- Fe2GeSi (P21): DFT (LDA) calculated band gap Eg 0.0 eV
- AuKCl4 (I4/mcm): HSE06@PBE calculated band gap Eg 2.8 eV
- CrAs, (010) film, ≈7 Å thick, As → Sb substitution at the outermost As sites: DFT (LDA) calculated band gap Eg 0.0 eV
- AlInPAs (P3m1), (11-20) surface plane, 6.1 Å thick layer: HSE06@PBE calculated band gap Eg 1.5 eV
- α-Ga, (010) surface plane, 15.3 Å thick layer: PW91 calculated band gap Eg 0.0 eV; vs measured: bulk Ga (Cmce): band gap = 0 eV (a metal, no gap)
- NiPtMnCo2Fe5 (Pm): DFT-PBE calculated band gap Eg 0.0 eV
- Al2PAs (Cm), (010) surface, 4.0 Å film: DFT-r2SCAN calculated band gap Eg 2.4 eV
- SnGe2 (P-3m1), (10-11) surface plane, d_slab = 6.9 Å, hydrogen termination: DFT-PBEsol calculated band gap Eg 0.3 eV
- GaIn5As2N4 (Cm): HSE06+D3(BJ) calculated band gap Eg 0.0 eV
- PtS2 (P-3m1), sheet, 1 monolayer: optB88-vdW calculated band gap Eg 1.8 eV; vs measured: PtS2 (1T layered, P-3m1): band gap = 1.03 eV (few layers, film, 3.8 nm, 77 K, STS)
- Si2GeN4 (P21/m), (010) surface plane, 7.4 Å thick layer: DFT-PBEsol calculated band gap Eg 1.1 eV
- Cd2SSe (R3m), (11-20) surface, 4.2 Å film: HSE06@PBE calculated band gap Eg 2.8 eV
- α-PbO, sheet, 2L: HSE06@PBE calculated band gap Eg 2.9 eV; vs measured: bulk PbO (tetragonal alpha-PbO, P4/nmm): band gap = 1.9 eV (optical measurement)
- hexagonal ZnTe (P63mc): DFT (LDA) calculated band gap Eg 1.3 eV; vs measured: ZnTe (P63mc): band gap = 2.3 eV (nanostructure, micro-photoluminescence of single nanowires at room temperature)
- 3R-MoSe2: DFT-HSE06 calculated band gap Eg 1.2 eV; vs measured: MoSe2 (R3m): optical gap = 1.54 eV (nanostructure, 1 layer, photoluminescence)
- Zn2Cd4TeS5 (C2): HSE06@PBE calculated band gap Eg 1.9 eV
- GaIn2P2As (Imm2): PBEsol+D3 (remark: doubtful: the gap is so narrow that the bands may be crossed or inverted) calculated band gap Eg 0.1 eV
- Ga2InAs2Sb (P3m1), (11-20) surface plane, 6.4 Å thick layer: HSE06+D3(BJ) calculated band gap Eg 0.9 eV
- AlCu2ScO4 (C2/m): DFT (LDA) calculated band gap Eg 2.1 eV
- zinc-blende AlN: BLYP calculated band gap Eg 3.7 eV; vs measured: band gap = 5.4 eV (zincblende, 298 K)
- Ge4H, sheet, outermost H replaced by Br: DFT-HSE06 calculated band gap Eg 0.8 eV
- Bi2Tl (P6/mmm), (11-20) surface plane, 5.8 Å thick layer: DFT-PBE calculated band gap Eg 0.0 eV; vs measured: bulk Bi2Tl (P6/mmm): band gap = 0 eV (a metal, no gap)
- SnCs2ICl5 (I4mm): B3LYP calculated band gap Eg 3.0 eV
- B2 AlPt (Pm-3m), (110) surface plane, 10.9 Å thick layer: optB88-vdW calculated band gap Eg 0.0 eV; vs measured: bulk AlPt (cubic chiral B20 (FeSi type), P213): band gap = 0 eV (metallic, no gap)